First-principles data

crystal	symmetry	system	method	remark	result	measured
MgSn3O4	P4mm	-	rVV10	-	calculated smallest direct gap 1.811 eV	-
In2Al2As3Bi	Pm	-	DFT-r2SCAN	-	elastic Debye temperature 265.1 K	-
C2Ge3	Imm2	at 16 GPa	rev-vdW-DF2	-	lattice constant a 2.869 Å; lattice constant b 2.875 Å; lattice constant c 30.36 Å; density 6.417 g/cm³; mean distance to the nearest neighbour 2.017 Å; shortest distance from C to its first shell of neighbours 1.657 Å	-
rock-salt VC	Fm-3m	at 3 GPa	DFT-PBEsol	-	density of states within about 0.2 eV of the Fermi level 0.543 states/eV per atom; mean Fermi velocity 4.808 10⁵ m/s; shear modulus (Hill average) 226.6 GPa; Young's modulus (Hill average) 555.5 GPa; elastic constant C11 723.7 GPa; elastic constant C12 144.6 GPa	VC (Fm-3m) at ambient pressure: shear modulus = 163 GPa (polycrystal, 298 K), Young's modulus = 422 GPa
Cu2Mn3SbO8	R-3m	-	DFT-r2SCAN	-	largest spin moment on one atom 4.050 μB	-
CdZn2HgSe2Te2	Cmm2	-	SevenNet-0+D3(BJ) (machine-learned potential)	without LO-TO splitting	highest zone-center phonon 183 cm-1	-
Pb2SeTe	C2/m	R-3m order	GFN1-xTB (tight binding)	-	volume 27.9 Å³/atom	-
LaLiO7V2	I-4m2	+3% uniaxial strain along [110], other dimensions held	DFT-r2SCAN	-	energy relative to the unstrained cell 8.185 meV/atom; uniaxial stress, positive in tension 7.440 GPa	-
Sn2Sr	P6/mmm	-	DFT (LDA)	without LO-TO splitting	highest zone-center phonon 154 cm-1	-
CoIrNi2Si4	Pm	-3% biaxial strain in the (001) plane	MACE-MPA-0 (machine-learned potential)	-	volume 12.3 Å³/atom	-
CHfNZr	Cm	-	DFT-r2SCAN	-	density of states within about 0.4 eV of the Fermi level 0.291 states/eV per atom	-
Al5As5In2Sb2	R3m	-1% biaxial strain in the (0001) plane	DFT-PBE	-	lattice constant a 4.204 Å; lattice constant c 73.10 Å; density 4.375 g/cm³; mean distance to the nearest neighbour 2.521 Å; shortest distance from Sb to its first shell of neighbours 2.626 Å; longest distance from Sb to its first shell of neighbours 2.842 Å	-
face-centered cubic Rh	-	at 15 GPa	GFN1-xTB (tight binding)	-	volume 13.3 Å³/atom	Rh (Fm-3m) at ambient pressure: volume = 13.75 Å³/atom (diffraction)
Nb	Im-3m	-	DFT (LDA)	doubtful	density of states within about 0.2 eV of the Fermi level 1.437 states/eV per atom	-
wurtzite AlP	P6_3mc	+2% biaxial strain in the (0001) plane, other dimensions held	DFT-PBEsol	-	mean distance to the nearest neighbour 2.394 Å; shortest distance from P to its first shell of neighbours 2.394 Å; longest distance from P to its first shell of neighbours 2.401 Å	-
Co3NiSi8	Cmmm	-	revPBE	-	volume 13.2 Å³/atom	-